Compound; Symmetry; Method; Remark; Average volume per atom [Å³ per atom]; experiment
Mg₂Au₂Ag₃; C2/m; GGA-PBEsol; -; 17.0; -
TiCoRhAl; I-4m2; r²SCAN; -; 13.3; -
zinc metagermanate ilmenite; -; SevenNet-l3i5 (machine-learned potential); -; 10.3; -
InNbO4; C2; r²SCAN; -; 12.2; InNbO4 (P2/c): volume = 11.96 Å³/atom (diffraction)
CdSiP2; I-42d; HSE; -; 21.2; -
BaAgF₆; R-3m; SevenNet-0 (machine-learned potential); -; 15.7; -
Ta2Mn; I4/mmm; r²SCAN; -; 15.5; -
CaIrO3; R-3; r²SCAN; -; 12.6; CaIrO3 (Cmcm): volume = 11.31 Å³/atom (205 K, diffraction)
InAlBi2; I-42d; r²SCAN; -; 35.2; -
Ti4BiSb3; R3; PET-MAD-S 1.6 (machine-learned potential); -; 20.3; -
Ru₅Ni₂; R-3m; PET-OMat-S (machine-learned potential); -; 13.1; -
Mg₈CuAuO₁₀; P4/m; MACE-MPA-0 (machine-learned potential); -; 10.1; -
Rb₂Cd₂OS₂; P-1; MACE-MPA-0 (machine-learned potential); -; 26.3; -
CrNiP; Pnma; GGA-PBEsol; not the ground state; 10.9; -
Y6Ag4AlGa; C2/m; r²SCAN; -; 23.7; -
Heusler YAu2In; Fm-3m; GGA-PBEsol; -; 20.4; volume = 20.47 Å³/atom (diffraction)
LiYS₂; I4₁/amd; HSE; -; 20.4; -
Ba₄CuAu₂; C2/m; GGA-PBEsol; -; 37.3; -
Rb₂TeBr₂Cl₂I₂; C2/m; DFT-LDA; -; 31.5; -
PtTa₂Te₃Se₃; Cm; r2SCAN+rVV10; -; 24.9; -
TaWMo₂C₄; P3m1; r²SCAN; -; 10.6; -
NiNb2S6; C2/m; r2SCAN+rVV10; -; 19.0; -
B₂CV₆; R-3; r²SCAN; -; 11.2; -
Hf₆PdRhCo₂Cu₂Al₆; P-6; GGA-PBEsol; -; 15.8; -